DFT results

Compound  Space group  Case  Method  Remark  Result  measured
monoclinic TiMoNb3Ru5  Pm  -  DFT (PBE)  -  density 9.936 g/cm3; nearest-neighbor distance averaged over all atoms 2.630 Å; lattice constant a 6.906 Å; lattice constant b 3.042 Å; c 7.421 Å; conventional unit cell angle β 95.81 °  -
L11 CoPt  -  -  DFT (PBEsol)  -  density 16.13 g/cm3; nearest-neighbor distance averaged over all atoms 2.623 Å; lattice constant a 2.666 Å; c 12.74 Å; smallest separation between any platinum atom and another atom 2.623 Å  CoPt (P4/mmm): density 15.5 g/cm³ (permanent magnet grade)
simple cubic bismuth  Pm-3m  -  r2SCAN meta-GGA  -  density 10.06 g/cm3; nearest-neighbor distance averaged over all atoms 3.255 Å; lattice constant a 3.255 Å; mean bond length between the Bi site and its 6 nearest neighbours 3.255 Å  Bi (R-3m): density 9747 kg/m³ (293 K)
hexagonal tantalum phosphide (TaP)  P-6m2  -  DFT (PBE)  -  density 11.02 g/cm3; nearest-neighbor distance averaged over all atoms 2.543 Å; lattice constant a 3.324 Å; c 3.337 Å; mean bond length between the Ta site and its 6 nearest neighbours 2.543 Å  TaP (I41md): density 11.1 g/cm³
hexagonal ScB2N3  P-6m2  -  PBE+D3(BJ)  -  density 2.670 g/cm3; nearest-neighbor distance averaged over all atoms 1.657 Å; lattice constant a 2.656 Å; c 22.11 Å; mean bond length between the Sc site and its 3 nearest neighbours 1.904 Å  -
NbPt2Si3  Pmc21  -  r2SCAN meta-GGA  -  density 10.26 g/cm3; nearest-neighbor distance averaged over all atoms 2.455 Å; lattice constant a 3.561 Å; lattice constant b 9.357 Å; c 5.514 Å; mean bond length between the Nb site and its 10 nearest neighbours 2.726 Å  -
orthorhombic TaW5  Cmmm  -  DFT (PBE)  -  density 18.56 g/cm3; nearest-neighbor distance averaged over all atoms 2.755 Å; lattice constant a 3.202 Å; lattice constant b 13.59 Å; c 4.526 Å; mean bond length between the Ta site and its 8 nearest neighbours 2.786 Å  -
zinc-blende ZnSe  F-43m  -2% biaxial strain in the (001) plane  DFT (PBEsol)  -  density 5.441 g/cm3; nearest-neighbor distance averaged over all atoms 2.429 Å; min. Zn–1NN distance 2.429 Å; maximum distance from Zn to its first-shell neighbors 2.429 Å; strain component in the direction normal to (001) 2.382 %  unstrained ZnSe (F-43m): density 5.263 g/cm³
Hf2TaTiO8  P-4m2  -  DFT (PBE)  -  density 9.104 g/cm3; nearest-neighbor distance averaged over all atoms 2.022 Å; lattice constant a 3.547 Å; c 10.35 Å; mean bond length between the Ta site and its 4 nearest neighbours 2.005 Å  -
WAsBr  P-3m1  -  PBE+D3(BJ)  -  density 9.550 g/cm3; nearest-neighbor distance averaged over all atoms 2.576 Å  -
TaBiS5  Pm  -  DFT (PBE)  -  density 4.292 g/cm3; nearest-neighbor distance averaged over all atoms 2.313 Å; lattice constant a 6.667 Å; lattice constant b 3.688 Å; c 8.770 Å; conventional unit cell angle β 99.17 °  -
tetragonal BaAl2SnO6  P4/mmm  -  r2SCAN meta-GGA  -  density 6.323 g/cm3; nearest-neighbor distance averaged over all atoms 2.005 Å; lattice constant a 3.801 Å; c 7.379 Å; mean bond length between the Sn site and its 12 nearest neighbours 2.552 Å  -
Pb2TaTiO6  Fm-3m  -  DFT (PBEsol)  -  density 9.691 g/cm3; nearest-neighbor distance averaged over all atoms 2.154 Å; lattice constant a 7.972 Å; mean bond length between the Pb site and its 12 nearest neighbours 2.819 Å  -
trigonal InAlNAs  P3m1  -  DFT (PBE)  -  density 4.939 g/cm3; nearest-neighbor distance averaged over all atoms 2.118 Å; lattice constant a 3.805 Å; c 6.187 Å; d_avg (Al site to first-shell neighbours) 1.884 Å  -
trigonal In2AlP3  P3m1  -  r2SCAN meta-GGA  -  density 4.043 g/cm3; nearest-neighbor distance averaged over all atoms 2.457 Å; lattice constant a 4.073 Å; c 9.995 Å; mean bond length between the P site and its 4 nearest neighbours 2.497 Å  -
orthorhombic CaCeCoO4  Aem2  -  DFT-LDA  -  density 6.372 g/cm3; nearest-neighbor distance averaged over all atoms 1.989 Å; lattice constant a 5.345 Å; lattice constant b 5.176 Å; c 11.42 Å; mean bond length between the Co site and its 4 nearest neighbours 1.867 Å  -
cubic TaWMoNi  F-43m  -  DFT (PBE)  -  density 14.08 g/cm3; nearest-neighbor distance averaged over all atoms 2.710 Å; lattice constant a 6.258 Å; mean bond length between the Ta site and its 8 nearest neighbours 2.710 Å  -
Sr4MgZr3O10  I-4m2  -  DFT (PBEsol)  -  density 4.423 g/cm3; nearest-neighbor distance averaged over all atoms 2.296 Å; lattice constant a 4.105 Å; c 36.02 Å; d_avg (Zr site to first-shell neighbours) 2.054 Å  -
TaVN2  Imm2  -  DFT (PBEsol)  -  density 11.27 g/cm3; nearest-neighbor distance averaged over all atoms 2.120 Å; lattice constant a 2.846 Å; lattice constant b 5.501 Å; c 4.893 Å; mean bond length between the Ta site and its 6 nearest neighbours 2.142 Å  -
L12 Pt3Ga  -  -  DFT (PBEsol)  -  density 18.48 g/cm3; nearest-neighbor distance averaged over all atoms 2.751 Å; lattice constant a 3.890 Å; mean bond length between the Ga site and its 12 nearest neighbours 2.751 Å  a = 3.893 Å (L1_2)
tetragonal HfPbO4  P-4m2  -  DFT (PBE)  -  density 9.982 g/cm3; nearest-neighbor distance averaged over all atoms 2.104 Å; lattice constant a 3.668 Å; c 5.559 Å; mean bond length between the Pb site and its 4 nearest neighbours 2.147 Å  -
orthorhombic zinc silicon nitride  -  -  DFT (PBE)  -  density 4.772 g/cm3; nearest-neighbor distance averaged over all atoms 1.828 Å; lattice constant a 5.283 Å; lattice constant b 6.310 Å; c 5.072 Å; mean bond length between the Si site and its 4 nearest neighbours 1.759 Å  a = 5.246, b = 6.28, c = 5.022 Å (powder XRD, on the paper's own axes)
rhombohedral Co3In2  R-3m  -  DFT (PBE)  -  density 8.706 g/cm3; nearest-neighbor distance averaged over all atoms 2.533 Å; lattice constant a 5.267 Å; c 19.36 Å; mean bond length between the Co site and its 11 nearest neighbours 2.633 Å  -
cubic aluminum (Al)  Fm-3m  -  DFT (PBE)  -  density 2.733 g/cm3; nearest-neighbor distance averaged over all atoms 2.851 Å; lattice constant a 4.033 Å; mean bond length between the Al site and its 12 nearest neighbours 2.851 Å  density 2.7 g/cm³ (fcc), a = 4.05 Å (99.5% purity)
BaPbTi2O6  Cm  -  r2SCAN meta-GGA  -  density 6.971 g/cm3; nearest-neighbor distance averaged over all atoms 2.033 Å; lattice constant a 5.726 Å; lattice constant b 5.662 Å; c 7.879 Å; conventional unit cell angle β 90.00 °  -
rhombohedral lithium cobalt phosphate (LiCoPO4)  R-3  -  rev-vdW-DF2  -  density 3.223 g/cm3; nearest-neighbor distance averaged over all atoms 1.654 Å; lattice constant a 5.010 Å; c 22.88 Å; smallest separation between any cobalt atom and another atom 1.872 Å  -
orthorhombic Zn2AgBiO4  Pmc21  -  DFT (PBEsol)  -  density 7.871 g/cm3; nearest-neighbor distance averaged over all atoms 2.051 Å; lattice constant a 3.061 Å; lattice constant b 11.44 Å; c 6.164 Å; mean bond length between the Zn site and its 5 nearest neighbours 2.056 Å  -
α-Sr2CrO4  I4/mmm  -  DFT (PBEsol)  not the ground state  density 5.464 g/cm3; nearest-neighbor distance averaged over all atoms 2.075 Å; lattice constant a 3.759 Å; c 12.53 Å; mean bond length between the Cr site and its 6 nearest neighbours 1.908 Å  a = 3.819, c = 12.505 Å (powder XRD)
monoclinic Bi4PO4Cl  C2/m  -  DFT (PBEsol)  -  density 8.815 g/cm3; nearest-neighbor distance averaged over all atoms 2.389 Å; lattice constant a 12.37 Å; lattice constant b 3.825 Å; c 7.922 Å; conventional unit cell angle β 103.8 °  -
tetragonal nickel(II) sulfide (NiS)  P4/nmm  -  PBE+D3(BJ)  -  density 4.842 g/cm3; nearest-neighbor distance averaged over all atoms 2.202 Å; lattice constant a 3.727 Å; c 4.481 Å; mean bond length between the Ni site and its 4 nearest neighbours 2.202 Å  NiS (phase not stated): density 5.6 g/cm³
tetragonal Sr2HfNbO6  P4/mmm  -  DFT (PBEsol)  -  density 6.761 g/cm3; nearest-neighbor distance averaged over all atoms 2.188 Å; lattice constant a 4.049 Å; c 8.127 Å; mean bond length between the Nb site and its 4 nearest neighbours 2.017 Å  -
Ta2VN3  P-6  -  DFT (PBE)  -  density 11.61 g/cm3; nearest-neighbor distance averaged over all atoms 2.062 Å; lattice constant a 5.135 Å; c 2.848 Å; mean bond length between the V site and its 6 nearest neighbours 2.103 Å  -